Computed values

| Compound | Symmetry | Case | Functional | Result | observed |
|---|---|---|---|---|---|
| TiW4 | C2/m | (510) surface | DFT-r2SCAN | workfunction 4.74 eV | - |
| Bi2Sb2Te3Se3 | R3m, #160 | - | r2SCAN+rVV10 | ρ_calc 6.83 g/cc; formation energy with respect to competing phases 3 meV per atom; cohesive energy Ec 2.90 eV/atom | - |
| Sc3AgS | Pnma, #62 | - | DFT-r2SCAN | magnetization M 0.00 Bohr magnetons per atom | - |
| MnCo5Ga6 | P4/mmm | - | DFT-r2SCAN | V/N 12.0 A^3/atom | - |
| Mg2IrSn | F-43m, #216 | - | DFT-r2SCAN | average interband ε2 from 800 to 2500 nm 8.9; average 700–1350 nm optical absorption per particle volume for a small spherical nanoparticle in water 13.0 μm² per μm³; average 400–700 nm optical absorption per particle volume for a small spherical nanoparticle in water 15.6 μm² per μm³ | - |
| C16 Zr2Ni | - | - | DFT-r2SCAN | ρ_calc 7.29 g/cc; formation energy with respect to competing phases -1 meV per atom; cohesive energy Ec 5.65 eV/atom; N(EF) 0.95 per eV per atom | density 7.234 g/cm³ (single crystal, 293 K) |
| Na2Ga2GeS6 | Fdd2, #43 | - | DFT-r2SCAN | ρ_calc 2.86 g/cc; formation energy with respect to competing phases -28 meV per atom; cohesive energy Ec 3.64 eV/atom | density 2.918 g/cm³ (orthorhombic, calculated from X-ray cell) |
| Fe13Zn3 | Amm2, #38 | - | DFT-r2SCAN | magnetization M 2.13 Bohr magnetons per atom | - |
| AgCuHgSnS4 | I-4, #82 | - | DFT-HSE06 | theoretical minimum vertical gap between the valence and conduction bands 0.75 eV | - |
| FeCo8 | I4/mmm, #139 | - | DFT-r2SCAN | shear elastic modulus 82 GPa; Young modulus 216 GPa | - |
| Bi4Te5Se | R-3m | - | r2SCAN+rVV10 | ρ_calc 7.58 g/cc; formation energy with respect to competing phases -1 meV per atom; cohesive energy Ec 2.85 eV/atom | - |
| zinc blende CdTe | - | - | r2SCAN+rVV10 | κ_lat along the a axis at 300 K from the phonon Boltzmann equation in r2SCAN 5.41 W/m-K; κL along b at 300 K (r2SCAN, phonon BTE) 5.41 W/m-K; phonon thermal conductivity along the c axis at 300 K from r2SCAN Boltzmann transport calculations 5.41 W/m-K; mean free path above which phonons carry half of the heat at 300 K (Boltzmann transport, r²SCAN) 150.0 nm; mean κ_lat at 300 K with no phonon–isotope scattering (r2SCAN phonon BTE) 5.53 W/m-K; 4-phonon to total scattering rate ratio for heat-carrying modes (phonon BTE, r2SCAN, 300 K) 36.0 % | thermal conductivity 7.5 W/(m K) (300 K), thermal conductivity 0.06 W/(cm K) (zincblende) |
| Sc5SbTe4 | R-3m, #166 | - | DFT-r2SCAN | ρ_calc 5.55 g/cc; formation energy with respect to competing phases -2 meV per atom; cohesive energy Ec 4.49 eV/atom; N(EF) 0.60 per eV per atom | - |
| phenakite-type BeP2N4 | - | - | Boltzmann equation in r2SCAN | relative coherence contribution to the lattice thermal conductivity at 300 K (BTE, r2SCAN) 0.82 %; ratio of largest to smallest principal lattice thermal conductivity at 300 K from the phonon Boltzmann equation at the r²SCAN level 1.57; minimum over directions of the lattice thermal conductivity κl at 300 K from r2SCAN Boltzmann transport 79.39 W/m-K; average phonon linewidth-to-frequency ratio at 300 K from the Boltzmann transport equation with r2SCAN 0.22 %; r2SCAN direction-averaged lattice thermal conductivity κL at 300 K 94.5 W/m-K | - |
| Mg2SnGeP4 | I-4, #82 | temperature: 300 | DFT-HSE06 | lattice thermal conductivity along the most conductive direction at 300 K from the Boltzmann transport equation with HSE06 20.08 W/m-K; directionally averaged lattice thermal conductivity κL of the isotopically pure crystal at 300 K from the HSE06 phonon BTE 19.93 W/m-K; Γ_4ph/Γ_total of heat-carrying modes (300 K, BTE, HSE06) 6.3 %; HSE06 BTE mean free path Λ50 at 50% thermal conductivity accumulation at 300 K 219.4 nm; HSE06 lattice thermal conductivity in the a direction at 300 K from the phonon BTE 18.27 W/m-K; phononic thermal conductivity κph parallel to the crystallographic b axis at 300 K from the BTE at the HSE06 level 18.27 W/m-K | - |
| PS2 | P21, #4 | - | AMSET without the carriers' screening of phonons (r2SCAN's bands fitted to HSE06's, with spin-orbit coupling) | relative contribution of polar optical phonons to hole scattering in the pure crystal at 600 K 93 %; best-to-worst-axis S²σ ratio at 600 K from AMSET, at the hole concentration that maximises the best-axis S²σ 3.5; p-type PF_max (AMSET, best axis, 600 K) 5.2 μW/(cm K²); electrical conductivity σ computed with AMSET for 10¹⁹ cm⁻³ hole doping at 600 K 6 S/cm; hole mobility at p = 10¹⁹ cm⁻³ and 600 K (AMSET) 4 cm²/(V s) | - |